DFT results

Calculations on Al2GeSe4 (P-3m1) with HSE06 yield a computed smallest valence-to-conduction band separation at the same k-point of 2.25 eV and a computed fundamental gap including spin–orbit effects of 1.70 eV.
Calculations on Ba2CdSnO5 (Ima2) with HSE06 yield a computed smallest valence-to-conduction band separation at the same k-point of 2.49 eV.
Calculations on tetragonal Ag2SiAs2 (I-42d, #122) with HSE06 yield a computed smallest valence-to-conduction band separation at the same k-point of 0.49 eV and a computed fundamental gap including spin–orbit effects of 0.48 eV.
Experiment gives Zn3WN4 (Pmn21) a band gap of 4.0 eV (powder, diffuse reflectance). With HSE06, we obtain for cation-ordered wurtzite Zn3WN4 a computed smallest valence-to-conduction band separation at the same k-point of 4.08 eV and a computed fundamental gap including spin–orbit effects of 3.88 eV.
With HSE06, we obtain for BaCN2 (R-3m) a computed smallest valence-to-conduction band separation at the same k-point of 3.26 eV.
Calculations on orthorhombic KGaP2 (potassium gallium phosphide) (P212121, #19) with HSE06 yield a computed smallest valence-to-conduction band separation at the same k-point of 2.57 eV, a computed fundamental gap including spin–orbit effects of 2.31 eV, a calculated density of 2.81 g/cm³ and an energy above the convex hull of competing phases of -10 meV per atom.
Calculations on Cs6Tl2YTe4F23 (P2/m) with HSE06 yield a computed smallest valence-to-conduction band separation at the same k-point of 3.14 eV.
With HSE06, we obtain for rhombohedral LiNb2O4H (R-3m, #166) a computed smallest valence-to-conduction band separation at the same k-point of 2.34 eV.
With HSE06, we obtain for hexagonal Li2MgO2 (lithium magnesium oxide) (P63/mmc, #194) a computed smallest valence-to-conduction band separation at the same k-point of 5.32 eV.
With r2SCAN, we obtain for tetragonal Mg2ZnP2 (magnesium zinc phosphide) (I-42d, #122) a computed smallest valence-to-conduction band separation at the same k-point of 1.56 eV.
Calculations on tetragonal K2SbOF5 (P4nc, #104) with HSE06 yield a computed smallest valence-to-conduction band separation at the same k-point of 5.27 eV and a computed fundamental gap including spin–orbit effects of 5.26 eV.
Calculations on cubic ZrSiO4 (Ia-3d, #230) with PBEsol yield a computed smallest valence-to-conduction band separation at the same k-point of 2.02 eV.
Calculations on triclinic CuInAsO3I (P-1, #2) with HSE06 yield a computed smallest valence-to-conduction band separation at the same k-point of 2.19 eV and a computed fundamental gap including spin–orbit effects of 1.92 eV.
With HSE06, we obtain for Sr3Ca3CuNi4O15 (P1) a computed smallest valence-to-conduction band separation at the same k-point of 2.31 eV.
With HSE06, we obtain for rhombohedral Mg20Ti7O26 (magnesium titanium oxide) (R3m, #160) a computed smallest valence-to-conduction band separation at the same k-point of 1.26 eV.
With HSE06, we obtain for orthorhombic SrY2PO2N3 (Fmm2, #42) a computed smallest valence-to-conduction band separation at the same k-point of 3.03 eV and a computed fundamental gap including spin–orbit effects of 2.79 eV.
With HSE06, we obtain for rhombohedral Ba4SrH4(CN2)3 (R-3m, #166) a computed smallest valence-to-conduction band separation at the same k-point of 4.26 eV and a computed fundamental gap including spin–orbit effects of 3.97 eV.
With HSE06, we obtain for tetragonal LiAgAl2S4 (lithium silver aluminum sulfide) (I-4, #82) a computed smallest valence-to-conduction band separation at the same k-point of 4.13 eV.
As measured, AgAlTe2 (I-42d) has a band gap of 2.27 eV (chalcopyrite, direct) and a band gap of 2.2 eV (chalcopyrite). With HSE06+D3, we obtain for AgAlTe2 (I-42d) a computed smallest valence-to-conduction band separation at the same k-point of 2.31 eV, a computed fundamental gap including spin–orbit effects of 2.11 eV, a calculated density of 5.54 g/cm³ and an energy above the convex hull of competing phases of -28 meV per atom.
Calculations on rhombohedral Ca2HgO2(O2) (R-3m, #166) with r2SCAN yield a computed smallest valence-to-conduction band separation at the same k-point of 2.36 eV.
Calculations on K7La5H2O10 (C2/m) with HSE06 yield a computed smallest valence-to-conduction band separation at the same k-point of 3.97 eV and a computed fundamental gap including spin–orbit effects of 3.97 eV.
Calculations on cubic InTaF6 (indium tantalum fluoride) (Ia-3, #206) with HSE06 yield a computed smallest valence-to-conduction band separation at the same k-point of 4.63 eV.
In the lab, Ba3GeO (Pnma) shows an optical gap of 0.58 eV (at an unstated temperature, by diffuse reflectance, on a polycrystal). Calculations on Ba3GeO (Pnma) with r2SCANh yield a computed smallest valence-to-conduction band separation at the same k-point of 0.85 eV, a computed fundamental gap including spin–orbit effects of 0.83 eV, a calculated density of 5.35 g/cm³ and an energy above the convex hull of competing phases of -30 meV per atom.
Calculations on tetragonal MgCdZn2Te4 (magnesium cadmium zinc telluride) (I-42m, #121) with HSEsol yield a computed smallest valence-to-conduction band separation at the same k-point of 2.16 eV, a computed fundamental gap including spin–orbit effects of 1.86 eV, a calculated density of 5.27 g/cm³ and an energy above the convex hull of competing phases of 15 meV per atom.
With HSE06, we obtain for orthorhombic B4As3P (Pmc21, #26) a computed smallest valence-to-conduction band separation at the same k-point of 1.94 eV and a computed fundamental gap including spin–orbit effects of 1.80 eV.
With r2SCANh, we obtain for triclinic IrTa7Nb7ReO40 (P1, #1) a computed smallest valence-to-conduction band separation at the same k-point of 2.19 eV, a computed fundamental gap including spin–orbit effects of 1.90 eV and an energy above the convex hull of competing phases of 67 meV per atom.
In experiments on Cu2GeS3 (Cc), the band gap is 1.59 eV (exciton photoluminescence) and the density is 4.36 g/cm³. Calculations on monoclinic Cu2GeS3 (Cc) with HSE06 yield a computed smallest valence-to-conduction band separation at the same k-point of 1.35 eV, a computed fundamental gap including spin–orbit effects of 1.34 eV, a calculated density of 4.39 g/cm³ and an energy above the convex hull of competing phases of -27 meV per atom.
With HSE06, we obtain for monoclinic Ba3Sr6Mg6Cu6As4P8 (C2/m, #12) a computed smallest valence-to-conduction band separation at the same k-point of 1.61 eV, a computed fundamental gap including spin–orbit effects of 1.10 eV, a calculated density of 4.36 g/cm³ and an energy above the convex hull of competing phases of 29 meV per atom.
Calculations on CsLiCdSe2 (I-4m2) with HSE06 yield a computed smallest valence-to-conduction band separation at the same k-point of 2.67 eV and a computed fundamental gap including spin–orbit effects of 2.55 eV.
Calculations on BaSrBeO3 (P21/c) with r2SCAN yield a computed smallest valence-to-conduction band separation at the same k-point of 3.83 eV.
Calculations on Y3O3(OH)Se (R-3m) with optB86b-vdW yield a computed smallest valence-to-conduction band separation at the same k-point of 2.15 eV.
With HSE06, we obtain for Ga9Al7O24 (P1) a computed smallest valence-to-conduction band separation at the same k-point of 5.30 eV and a computed fundamental gap including spin–orbit effects of 5.30 eV.